First-principles data

## β-gallium monosulfide (space group #194)
PBE+D3(BJ) results
volume: 21.8 Å3/atom
experiment: volume 21.57 Å³/atom (diffraction)

## rhombohedral magnesium silicide (MgSi₂) (space group #166)
DFT-r2SCAN results
volume: 19.1 Å3/atom

## hexagonal W-Sn compound WSn₂ (space group #180)
DFT-r2SCAN results
volume: 19.5 Å3/atom

## orthorhombic tridymite (silicon(IV) oxide) (space group #20)
Vashishta (force field) results
volume: 14.4 Å3/atom
experiment: volume 15.08 Å³/atom (diffraction)

## tetragonal ordered AlAs₀.₅P₀.₅ (space group #115)
PBE+D3(BJ) results
volume: 21.5 Å3/atom

## trigonal KCsGeF₆ (space group #156)
DFT (LDA) results
remark: doubtful: it relaxed to a cell whose proportions differ from the given one's by over 8%
volume: 15.0 Å3/atom

## monoclinic iron nickel boride (FeNiB₂) (space group #11)
PET-MAD-S 1.6 (machine-learned potential) results
volume: 7.8 Å3/atom

## LuInO3 (space group R-3)
SevenNet-l3i5 (machine-learned potential) results
volume: 13.4 Å3/atom